Pb₂BiNbO₆ (lead bismuth niobium oxide) (space group Amm2) / SevenNet-0 (machine-learned potential) / average volume per atom 17.9 Å^3/atom
PbGeO₂ (space group Cm) / HSE06@PBE / calculated direct band gap 2.450 eV
SnSe (tin selenide), free-standing 2D crystal, biaxially strained in plane by +0.75% / WC / IP 4.42 eV
PbSnCSe (space group R3m), at p = 2 GPa / GGA-PBEsol / calculated direct band gap 0.812 eV
Sn₂GeSiO₈ (space group Pm) / HSE06 (remark: doubtful: it includes the strain energy of another functional's geometry) / energy relative to the ordered P2/m structure 3.750 meV per atom
Ru6PdNiSi4 (space group Pm) / PET-OMat-S (machine-learned potential) / formation energy -0.40 eV atom⁻¹
CoFe (space group Pm-3m), at 6 GPa / EAM (force field) / average volume per atom 11.0 Å^3/atom [measured: CoFe (Pm-3m) at ambient pressure: volume 11.66 Å³/atom (diffraction)]
LaFe₂BiO₆ (lanthanum iron bismuth oxide) (space group R32) / GGA-PBEsol / average volume per atom 11.2 Å^3/atom
Sr₂ZrRuO₆ (strontium zirconium ruthenium oxide) (space group I4/m), -0.8% (100) biaxial strain / GGA-PBE / density of states within about 0.2 eV of the Fermi energy 0.269 states/eV per atom / spin polarisation in the vicinity of the Fermi level -98.97 % / maximum atom-resolved spin moment 1.084 Bohr magnetons / strain energy 1.639 meV per atom / mean in-plane stress (negative in compression) -2.444 GPa
La₂ScLuO₆ (lanthanum scandium lutetium oxide) (space group P3m1) / LDA (remark: doubtful: it includes the strain energy of another functional's geometry) / formation energy -3.67 eV atom⁻¹
Li2SrSiO4 (space group P3121) / PBE0@PBE / calculated band gap Eg 7.27 eV
GeHf3O8 (space group Cmmm) / GGA-PBE / me* 0.55 m_0
CuZr (space group Pm-3m) / PET-OMat-S (machine-learned potential) / isotropic shear modulus μ (Hill approximation) 24.15 GPa / VRH Young's modulus 67.70 GPa / elastic stiffness constant C11 126.9 GPa / elastic stiffness constant C12 108.0 GPa / elastic stiffness constant C44 44.41 GPa / Poisson's ratio (Hill) 0.401 [measured: CuZr (amorphous): shear modulus 31.25 GPa (metallic glass), Young's modulus 83.5 GPa, Poisson's ratio 0.39 (ultrasonic velocity)]
MoV3Se8 (space group C2/m), -0.8% biaxial strain in the (001) plane / GGA-PBEsol / average volume per atom 18.3 Å^3/atom
tetragonal ZrO₂ / GGA-PBEsol / cell parameter a 3.587 angstrom / length of lattice vector c 5.176 angstrom / mass density 6.145 g/cc / mean nearest-neighbour distance 2.077 angstrom / minimum first-shell distance around Zr 2.077 angstrom / longest Zr bond length in the first coordination shell 2.077 angstrom [measured: a = 5.11 Å (tetragonal, face-centred fluorite-type cell), density 6.1 g/cm³ (tetragonal, high-temperature form)]
W₃VS₈ (tungsten vanadium sulfide) (space group P-6m2), biaxially strained by -2.25% in the (0001) plane, cell otherwise fixed / LDA (remark: doubtful: the run may have ended in a false, metastable or unconverged electronic or spin state) / maximum atom-resolved spin moment 0.025 Bohr magnetons
GeSi3 (space group P3m1), -1% biaxial strain in the (10-10) plane / LDA / lowest zone-center optical phonon frequency (negative if imaginary) 75.69 cm⁻¹
ordered Mg₀.₅Zn₀.₅O (space group R-3m), under uniaxial strain of -0.5% in the [11-20] direction / GGA-PBEsol / total (electronic + ionic) dielectric constant 16.2
PbSi5C5Sn (space group P3m1) / PET-OMat-S (machine-learned potential) / average volume per atom 14.2 Å^3/atom
NbO₂ (niobium oxide) (space group R3m), at p = 8 GPa / optB88-vdW / average volume per atom 11.4 Å^3/atom [measured: NbO2 (I41/a) at ambient pressure: volume 11.72 Å³/atom (diffraction)]
MgSnTa₂O₈ (magnesium tin tantalum oxide) (space group Amm2) / GGA-PBE / me* 1.04 m_0
HfZrGe₂O₈ (space group I-4), biaxially strained by -4.5% in the (001) plane, cell otherwise fixed / GGA-PBE (remark: doubtful) / hole effective mass (harmonic mean over directions) 1.401 m_0 / strain energy 85.91 meV per atom
simple cubic As / PET-OMAD-S (machine-learned potential) / average volume per atom 19.6 Å^3/atom [measured: As (R-3m): volume 21.53 Å³/atom (diffraction)]
SnO2 (space group Fd-3m) / GGA-PBE / mass density 2.825 g/cc / mean nearest-neighbour distance 1.930 angstrom / cell parameter a 8.915 angstrom / average nearest-neighbor distance at the 4-coordinate Sn site 1.930 angstrom [measured: SnO2 (rutile, P42/mnm): density 6.85 g/cm³]